Simulation summary

triclinic AgCu2RuF8 (P-1) by r²SCAN → volume 13 Å^3/atom
orthorhombic ordered Sr0.5Ca0.5SnO3 (Pmc21) by r²SCAN → volume 13 Å^3/atom
monoclinic Rb2PbHfS4 (C2/c) by r²SCAN+rVV10 → volume 27 Å^3/atom
rhombohedral YAm6O12 (R-3) by r²SCAN → volume 15 Å^3/atom
Y2MnIr3 (R-3m) by r²SCAN → volume 18 Å^3/atom
orthorhombic NiCoVS4 (Imma) by r²SCAN → volume 15 Å^3/atom
orthorhombic AgSnGeS4 (Imma) by r²SCAN → volume 22 Å^3/atom
trigonal Fr3Cm(PO4)2 (P-3m1) by r²SCAN → volume 19 Å^3/atom
monoclinic Rb2MnPu2Se6 (C2/m) by r²SCAN+rVV10 → volume 31 Å^3/atom
monoclinic Na3Tc2O6 (C2/m) by r²SCAN → volume 12 Å^3/atom
Cs2Pt3O8 (C2/m) by r²SCAN → volume 17 Å^3/atom
hexagonal HfRh6Si4 (P-6m2) by r²SCAN → volume 14 Å^3/atom
tetragonal Y2ScZrO (P4/mmm) by r²SCAN → volume 22 Å^3/atom
NaPbMnBr5 (C2/c) by r²SCAN+U+rVV10 → volume 34 Å^3/atom
monoclinic ordered Ni2Ga0.5Al0.5 (C2/m) by r²SCAN → volume 11 Å^3/atom
orthorhombic V2Co3Rh3 (Pmmm) by r²SCAN → volume 12 Å^3/atom
Tl5I4Cl (I4) by r²SCAN+rVV10 → volume 40 Å^3/atom
tetragonal Pt2PdGa (P4/mmm) by r²SCAN → volume 15 Å^3/atom
tetragonal CuAuF4 (I4/mcm) by r²SCAN → volume 12 Å^3/atom
Tl2AgUSe4 (P2/m) by r²SCAN+rVV10 → volume 27 Å^3/atom
LiBaAlF6 (P21/c) by r²SCAN → volume 13 Å^3/atom; vs expt.: volume = 12.84 Å³/atom (296 K, diffraction)
tetragonal YSc2Mg (P4/mmm) by r²SCAN → volume 26 Å^3/atom
La6Ir2In (C2/m) by r²SCAN → volume 30 Å^3/atom
triclinic FrAs2S4 (P-1) by r²SCAN+rVV10 → volume 28 Å^3/atom